formula & symmetry & system & measured & method & remark & result \\
\hline
Zn2SSe & P-4m2, #115 & -1% biaxial strain in the (001) plane & - & CHGNet 0.3.0 (machine-learned potential) & - & strain energy 0.851 meV atom⁻¹; mean biaxial stress (tension positive) -0.560 GPa \\
TiMo3N2 & Imm2, #44 & - & - & DFT-LDA & - & calculated band gap 0.00 eV \\
In3Te2S & I4/mmm, #139 & - & - & SCAN & - & electronic DOS in a window of about ±0.2 eV centered on the Fermi energy 0.422 states/eV per atom \\
cuprous oxide (Cu2O) & Pn-3m, #224 & -1.2% biaxial strain in the (111) plane & - & optB88-vdW & - & strain energy -0.159 meV atom⁻¹; mean biaxial stress (tension positive) 0.088 GPa \\
MnMoH & P3m1, #156 & - & - & PET-OMat-S (machine-learned potential) & - & min. optical phonon freq. at Γ (imag. as negative) 152.5 1/cm \\
lithium bismuthate (LiBiO3) & R-3c, #167 & at 2.5 GPa & - & r2SCAN meta-GGA & - & m_e* 0.56 m₀ \\
SnSiGe2 & I-42d & +2% uniaxial strain along [001], other dimensions held & - & PET-MAD-S 1.6 (machine-learned potential) & - & strain energy 2.882 meV atom⁻¹; uniaxial stress (tension positive) 1.850 GPa \\
B2 PdTi & Pm-3m, #221 & - & volume 16.08 Å³/atom (diffraction) & DFT (PBEsol) & - & volume 15.4 A^3/atom \\
cubic MgPb2TeO6 & - & +1.5% biaxial strain in the (001) plane, other dimensions held & unstrained MgPb2TeO6 (Fm-3m): highest zone-centre phonon 761 cm⁻¹ (powder, Raman) & r2SCAN meta-GGA & without LO-TO splitting & maximum zone-center phonon frequency (no LO-TO splitting) 745 1/cm \\
SiO2 & P6222 & +2.4% biaxial strain in the (10-10) plane & unstrained SiO2 (P42/mnm): optical gap 8.75 eV (single crystal, 290 K, optical absorption threshold) & HSE06@PBE & - & calculated minimum vertical band gap 7.320 eV \\
VSnS4 & P2/m, #10 & - & - & PBE+D3(BJ) & - & minimum distance from V to its nearest neighbors 2.366 Å; longest V–neighbour distance in the first coordination sphere 2.393 Å \\
rutile iridium oxide & - & - & - & r2SCAN+SOC & - & electronic DOS in a window of about ±0.2 eV centered on the Fermi energy 0.453 states/eV per atom \\
ZrWTe8 & P422, #89 & +1% biaxial strain in the (110) plane & - & PET-MAD-S 1.6 (machine-learned potential) & - & strain energy 1.414 meV atom⁻¹; mean biaxial stress (tension positive) 0.700 GPa \\
Mg6CoNi2 & P2, #3 & +1% biaxial strain in the (001) plane & - & DFT (PBEsol) & - & total magnetic moment per atom 0.09 μ_B/atom \\
rock-salt LiCl & Fm-3m & +3% biaxial strain in the (111) plane, other dimensions held & unstrained LiCl (Fm-3m): static permittivity 12 (table mostly at 300 K) & DFT (PBEsol) & - & static k value 15.1 \\
Pt5SbPb & P4/mmm, #123 & - & - & DFT (PBE) & - & electronic DOS in a window of about ±0.2 eV centered on the Fermi energy 0.682 states/eV per atom \\
RbCuTiN2 & P-4m2, #115 & -0.75% uniaxial strain along [001] & - & SCAN & - & calculated band gap 1.08 eV \\
MoSSe & P-3m1 & +1.5% uniaxial strain along [0001] & - & PBE+D3(BJ) & - & min. optical phonon freq. at Γ (imag. as negative) 28.98 1/cm \\
litharge (lead(II) oxide) & - & - & - & r2SCAN+rVV10 & - & m_e* 0.32 m₀ \\
sodium sulfide (Na2S) & P4_2/mnm, #136 & - & Na2S (Fm-3m): volume 23.39 Å³/atom (diffraction) & r2SCAN+D3(BJ) & - & volume 26.4 A^3/atom \\
RuCoAl2 & P4/mmm, #123 & - & - & DFT (PBEsol) & - & formation energy from the elements -0.62 eV/atom \\
PtHf4C4Sn & P3m1, #156 & - & - & DFT (PBEsol) & - & formation energy from the elements -0.12 eV/atom \\
palladium (Pd) & - & - & volume 14.75 Å³/atom (diffraction) & MEAM (force field) & - & volume 14.7 A^3/atom \\
zinc-blende InP & F-43m & - & band gap 1.35 eV (300 K) & HSE06@PBE & - & calculated band gap 1.11 eV \\
Ba2YCu3O8 & P4/mmm & - & - & DFT (PBEsol) & - & volume 12.1 A^3/atom \\
Sr2AlTaO6 & P4/mmm & -2% biaxial strain in the (001) plane & - & DFT (PBEsol) & - & lattice strain perpendicular to the (001) planes 1.471 % \\
phenacite-type germanium nitride & - & +1% biaxial strain in the (0001) plane, other dimensions held & - & DFT (PBEsol) & doubtful & hole effective mass m_h* harmonically averaged over directions 4.316 m₀ \\
fluorite-type strontium fluoride & - & +1.6% biaxial strain in the (110) plane & - & PBE+D3(BJ) & - & m_e* 0.51 m₀ \\
SiSe2 & C2 & - & - & PBE+D3(BJ) & - & calculated minimum vertical band gap 1.617 eV \\
molybdenum disulfide (MoS2) & - & 2D sheet, -1.6% uniaxial strain in its plane, at right angles to a shortest lattice vector & - & HSE06 hybrid DFT & - & E_vac − E_VBM 6.31 eV \\
NbWMo2Se8 & Pmm2, #25 & - & - & DFT-LDA & doubtful & electronic DOS in a window of about ±0.4 eV centered on the Fermi energy 0.282 states/eV per atom \\
MoSeTe & P-6m2, #187 & +3.6% shear strain between [11-20] and [1-100] & - & rev-vdW-DF2 & - & strain energy 5.275 meV atom⁻¹; shearing stress 2.031 GPa \\